Calculated properties

Within r²SCAN+rVV10, Cu3TeSe4 (Cmmm) is found to have a hyperbolic window width ΔE of 0.00 eV, a C* of 6, a color coordinate L* of 87, a CIE a* of -3, a CIELAB yellow-blue coordinate b* of 6 and a smallest eigenvalue of the plasma frequency tensor of 4.68 eV.

Within r2SCAN, niobium diarsenide (C2/m) is found to have a volume of 18.2 Å3/atom. In experiments on NbAs2 (C2/m), the volume is 18.01 Å³/atom (295 K, diffraction).

Within r²SCAN+U, Ni2Ge3O8 (C2/m) (remark: without scattering by spins) is found to have a lattice thermal conductivity along the a axis at 300 K from the Boltzmann transport equation with r2SCAN+U of 13.71 W/m-K, a r2SCAN+U phonon thermal conductivity in the b direction at 300 K from the Boltzmann transport equation of 19.01 W/m-K, a phonon thermal conductivity in the c direction at 300 K from the BTE with r2SCAN+U force constants of 22.60 W/m-K, a largest eigenvalue of κ_lat (r2SCAN+U, phonon BTE, T = 300 K) of 22.99 W/m-K and an orientation-averaged κ_ph at 300 K with all elements monoisotopic (Boltzmann transport, r2SCAN with a Hubbard U correction) of 18.94 W/m-K.

hafnium oxysulfide (P2_13) was studied in r²SCAN, of the electrons alone, at long wavelengths, where its refractive index n equals 2.554 and its n_max − n_min equals 0.000.

The (001) facet of TlV3O8 (P2_1/m) was studied in r2SCAN, where its surface formation energy equals 0.14 J/m2.

A-lanthanum(III) oxide was studied in r²SCAN with independent particles and HSE06's gap, where its ν_d equals 38.2, its difference in optical absorption threshold between polarizations equals 0.17 eV, its ion-clamped dielectric constant within the independent-particle approximation (IPA) equals 4.15, its theoretical maximum solar cell efficiency for a film 500 nm thick equals 0.0 % and its linear absorption coefficient at a wavelength of 589 nm equals 0.00 per μm. As measured, it has an electronic permittivity of 4 (refractive index squared).

TiCrC2 (P6_3/mmc) was studied in r2SCAN, where its crystal density equals 5.65 g/cc, its formation energy with respect to competing phases equals 60 meV/atom, its cohesive energy E_c equals 6.28 eV per atom and its Fermi-level density of states equals 0.08 per eV per atom.

The (101) facet of LaRhBi2 (P4/nmm) was studied in r²SCAN+rVV10, where its surface formation energy equals 0.81 J/m2.

Ta6Zn7 (R-3m) was studied in r2SCAN, where its bulk modulus B_0 equals 180 GPa.

Sc4In2O9 (P-1) was studied in r²SCAN+rVV10, where its G-modulus equals 80 GPa and its Young's modulus (Y) equals 211 GPa.

Within vdW-DF-cx, silver tungsten sulfide (I-42m) is found to have a net spin moment of 0.00 μB per atom.

BeSiSbP (Cc) was studied in r2SCAN, where its lattice thermal conductivity along the most conductive direction at 300 K (BTE, r2SCAN) equals 50.46 W/m-K.

LiGaO2 (Pna21) was studied in HSE06, where its κ_ph(300 K) along a from HSE06 Boltzmann transport calculations equals 19.66 W/m-K, its phononic thermal conductivity κ_ph parallel to the crystallographic b axis at 300 K from the BTE at the HSE06 level equals 18.18 W/m-K, its HSE06 κ_ph(300 K) along the crystallographic c axis from the Peierls–Boltzmann equation equals 20.90 W/m-K, its Λ_50 at 300 K (phonon BTE, HSE06) equals 105.1 nm, its average isotopically pure lattice thermal conductivity at 300 K (BTE, HSE06) equals 19.96 W/m-K and its fractional four-phonon scattering rate Γ_4/Γ_tot of heat-carrying phonons at 300 K from the HSE06 Boltzmann transport equation (BTE) equals 3.5 %. As measured, it has a thermal conductivity of 17 W/(m K) (single crystal, 295 K, 3-omega).

orthorhombic barium disilicide was studied in Boltzmann equation in r²SCAN, where its off-diagonal share of the lattice thermal conductivity at 300 K from r2SCAN Boltzmann transport equals 7.00 %, its ratio of the largest to the smallest principal lattice thermal conductivity at 300 K calculated with r2SCAN equals 1.22, its lowest directional κ_L at 300 K (r2SCAN) equals 1.31 W/m-K, its mean relative phonon linewidth at 300 K (r2SCAN) equals 2.4 % and its isotropic average of the lattice thermal conductivity tensor at 300 K (Boltzmann transport, r2SCAN meta-GGA) equals 1.44 W/m-K. In the lab, BaSi2 (Pnma) shows a thermal conductivity of 1.55 W/(m K) (293 K, approximate).

Hg2GeO4 (Pnma) (gap: HSE06, wavelength: 589, thickness: 500) was studied in r2SCAN, where its theoretical Kane energy parameter of the lowest vertical band-to-band transition equals 0.00 eV.

Within TASK, HfSi2O6 (C2/c) is found to have a TASK-calculated energy separation between the lowest direct gap and the fundamental gap of 0.02 eV.

Within r²SCAN+rVV10, AgBi3 (R-3m) is found to have a net spin moment of 0.00 μB per atom.

Within r2SCAN, the (011) facet of mercuric sulfate (Pmn2_1) is found to have a surface formation energy of 0.26 J/m2.

CsPb3Bi (I4mm) was studied in Meep, on r²SCAN, where its photomask dense-line image contrast equals 95.2 % and its two-pitch best-focus delta of the mask equals 20.1 nm.

Within strained cells' stresses (r²SCAN+rVV10), BaAu2S2 (I4_1/amd) is found to have a P-wave modulus (AMSET input) of 57 GPa.

Within r2SCAN, CsAsF4 (P21) (remark: without LO-TO splitting) is found to have a highest-frequency Γ mode without LO–TO splitting of 650 cm⁻¹.

The (10-11) facet of Fe8Al3 (R-3m) was studied in r2SCAN, where its work function Φ equals 4.06 eV.

Within B3LYP, Y2ScN3 (C2/m) is found to have an electronic dielectric constant of 7.98, a lowest zone-center optical phonon frequency of 134 cm⁻¹ and a maximum phonon frequency ω_max at Γ (with NAC) of 614 cm⁻¹.

Within r²SCAN+rVV10, the (100) facet of Ag3GeTe4 (I-42m) (remark: perhaps lowered by a distortion) is found to have a surface formation energy of 0.37 J/m2.